First-principles data

Within r2SCAN meta-GGA, CSiO4 (P2_1) (remark: doubtful: it includes the strain energy of another functional's geometry) is found to have an E_f of -1.95 eV atom⁻¹.
Within DFT (PBEsol), B2 PdCu (remark: doubtful) is found to have an electronic DOS in a window of about ±0.2 eV centered on the Fermi energy of 0.713 states/eV per atom.
Within PBE+D3(BJ), MoSSe (P-6m2) is found to have a configurational energy (P3m1 ordering taken as zero) of 2.250 meV atom⁻¹.
Within SevenNet-0 (machine-learned potential), Pb2MgSr2O7 (P-42_1m) (remark: without LO-TO splitting) is found to have a highest optical phonon frequency at Γ of 599 cm^-1.
Ti8Hf (Amm2) was studied in DFT (PBEsol), where its lattice constant a equals 2.827 Å, its b equals 4.553 Å, its c lattice constant equals 23.69 Å, its density equals 6.115 g/cc, its ⟨dNN⟩ equals 2.679 Å and its minimum first-shell distance around Hf equals 2.671 Å.
ordered CuAl0.5Ga0.5O2 (P-3m1) was studied in HSE06 hybrid DFT, where its calculated direct gap Eg,dir equals 3.979 eV.
Ni3RuSi4 (R3) was studied in DFT (PBE), where its calculated Eg equals 0.00 eV.
CuAg3Cl4 (R-3m) was studied in GFN1-xTB (tight binding), where its isotropic shear modulus μ (Hill approximation) equals 12.44 GPa, its polycrystalline Young's modulus (Hill) equals 35.15 GPa, its stiffness matrix element C11 equals 78.60 GPa, its stiffness matrix element C12 equals 50.65 GPa and its stiffness matrix element C13 equals 68.93 GPa.
Within DFT (PBEsol), ordered Ta0.5Nb0.5Al3 (C2/m) (under uniaxial strain of +1.6% in the [001] direction) is found to have a calculated Eg of 0.00 eV.
WZrS4 (I-4) was studied in DFT (PBE), where its lattice constant a equals 5.569 Å, its c lattice constant equals 10.44 Å, its density equals 4.136 g/cc and its ⟨dNN⟩ equals 2.294 Å.
Within DFT (PBEsol), O3-NaScO2 (R-3m) (+4.5% biaxial strain in the (0001) plane) is found to have a calculated Eg of 3.94 eV.
hexagonal close-packed Zn (under uniaxial strain of -1% in the [0001] direction) was studied in PET-OMat-S (machine-learned potential) (remark: doubtful: it relaxed to a cell whose proportions differ from the given one's by over 8%), where its cell volume per atom equals 15.0 A^3/atom. Experiment gives unstrained Zn (P63/mmc) a volume of 15.21 Å³/atom (diffraction).